Computed values

PBE+D3(BJ) predicts that PbSnSb2 [R3m] has an average volume per atom of 40.0 Å^3/atom.
rev-vdW-DF2 predicts that Si₄C₃Ge [#160] has an average volume per atom of 13.3 Å^3/atom.
DFT (LDA) gives CaMn₂SbBi [#156] (-0.8% [112̄0] uniaxial strain) an average volume per atom of 23.3 Å^3/atom.
DFT-PBE predicts that WCr3N4 [P-6m2] (remark: doubtful) has an average volume per atom of 8.8 Å^3/atom.
MACE-MPA-0 (machine-learned potential) predicts that CdZn₃S₄ [#156] (+0.8% [0001] uniaxial strain) has an average volume per atom of 21.7 Å^3/atom.
MACE-MPA-0 (machine-learned potential) predicts that KLiNb₂S₆ [#155] has an average volume per atom of 21.6 Å^3/atom.
PET-MAD-S 1.6 (machine-learned potential) predicts that BaPbTi₂O₆ [#44] has an average volume per atom of 12.8 Å^3/atom.
DFT-PBE predicts that tin triphosphide [#166] (+4.5% [0001] uniaxial strain) has an average volume per atom of 22.2 Å^3/atom. As measured, unstrained SnP3 (R-3m) has a volume of 20.65 Å³/atom (diffraction).
DFT (LDA) gives NaLaHf₂O₆ [#225] an average volume per atom of 13.2 Å^3/atom.
DFT-PBE predicts that TaMo3N4 [R-3m] (at 12 GPa) has an average volume per atom of 10.0 Å^3/atom.
DFT-r2SCAN predicts that WMo [#65] has an average volume per atom of 15.8 Å^3/atom.
BKS (force field) predicts that moganite (SiO2) [C2/c] (remark: doubtful) has an average volume per atom of 12.1 Å^3/atom. Experimentally, it has a volume of 12.67 Å³/atom (298 K, diffraction).